Within DFT (r2SCAN), Zr2Sn2C in P-3m1 is found to have a crystal density of 7.11 g/cm^3, a crystal binding energy relative to isolated atoms of 5.58 eV/atom and a density of states at the Fermi level of 0.878 per eV per atom.
Within r2SCAN+rVV10, triclinic Ba₂H₄Pd(110) surface in #1 (remark: may be polar) is found to have a surface energy σ of 0.7 J/m².
orthorhombic AlMg₆SbTe₇Zn in #31 was studied in derived from a search for surface states (r2SCAN+rVV10), where its semi-local surface gap normalised to the bulk value, Eg,surf/Eg,bulk equals 92 %.
Within r2SCAN+rVV10, cubic BiIn₃Rh₄ in #229 is found to have a crystal density of 11.75 g/cm^3, a formation energy with respect to competing phases of 152 meV atom⁻¹, a crystal binding energy relative to isolated atoms of 4.52 eV/atom and a density of states at the Fermi level of 0.72 per eV per atom.
Within r2SCAN+U, tetragonal O₁₀PtTi₄ in #136 is found to have a G-modulus of 107 GPa and an E of 280 GPa.
K2PbSnBr2Cl4 in P21/m was studied in r2SCAN+rVV10, where its volume per atom equals 29 Å3/atom.
Within DFT (r2SCAN), orthorhombic Ge₂La₃Si in #62 is found to have a calculated bandgap energy of 0.0 eV.
Within DFT (r2SCAN), tetragonal Cu₁₇GaP₉(301) surface in #119 is found to have a surface energy σ of 0.7 J/m².
monoclinic AgCsSe₂Te in #12 was studied in r2SCAN+rVV10, where its G-modulus equals 10 GPa and its E equals 26 GPa.
Mg8MoCd7GaSn15As32 in P1 was studied in hybrid DFT (HSE06), where its calculated bandgap energy equals 0.6 eV.
triclinic Bi₈Rh₅(101̄) surface in #2 was studied in r2SCAN+rVV10, where its surface energy σ equals 0.7 J/m².
trigonal strontium gallium germanate (Sr₃Ga₂Ge₄O₁₄) in #150 was studied in DFT-PBEsol, where its crystal density equals 5.13 g/cm^3 and its formation energy with respect to competing phases equals -7 meV atom⁻¹.
Ca2HgSn3As2Se2 in P-3m1 was studied in r2SCAN+rVV10, where its formation energy equals -0.8 eV/atom.
Within DFT (r2SCAN), the (01-12) surface of ScTiC2 in R-3m (remark: on the ScTi side of (01−12), next to Sc and Ti) is found to have a r2SCAN activation energy for dissociation of adsorbed NH₃ of 0.32 eV and a NH₃ dissociated-state energy with the fragments next to each other (r2SCAN meta-GGA) of -3.29 eV.
La3Sb2Se3 in P4/nmm was studied in DFT-PBEsol, where its calculated bandgap energy equals 0.0 eV.
Experiment gives SrAl2O4 (P21) an optical gap of 6.5 eV (onset of fundamental absorption in VUV spectra). Within DD-RSH-CAM with spin-orbit coupling, SrAl2O4 in C2 is found to have a calculated bandgap energy of 8.2 eV.
The (112) surface of VBO4 in I-4 was studied in r2SCAN+U+rVV10, where its surface energy σ equals 0.4 J/m².
Within hybrid DFT (HSE06), tetragonal B₁₄Li₂Sr in #127 is found to have a calculated Eg^dir of 0.42 eV and a calculated band gap including spin-orbit coupling of 0.42 eV.
In the lab, SiC (phase not stated) shows a formation enthalpy of -0.338 eV/atom (298 K, marked uncertain). Within r2SCAN+rVV10, trigonal silicon carbide (SiC) in #164 is found to have a formation energy of -0.3 eV/atom.
Within r2SCAN+rVV10, tetragonal Be₂HgTe₃ in #119 is found to have a crystal density of 6.38 g/cm^3 and a formation energy with respect to competing phases of 48 meV atom⁻¹.
ZrMnAl in Imma (compare: structure) was studied in DFT-PBEsol, where its PBEsol band gap equals 0.00 eV.
monoclinic Ir₁₆LiO₄₈Sr₇ in #8 was studied in DFT (r2SCAN) (remark: the magnetic order is undecided), where its net spin moment equals 0.0 μB per atom.
KMg2BiTe in Pnnm was studied in HSE06+D3, where its calculated Eg^dir equals 1.88 eV, its calculated band gap including spin-orbit coupling equals 1.51 eV, its crystal density equals 4.49 g/cm^3 and its formation energy with respect to competing phases equals 16 meV atom⁻¹.
Within r2SCAN+rVV10, rhombohedral Sn₂Te₅ in #166 is found to have a volume per atom of 31 Å3/atom.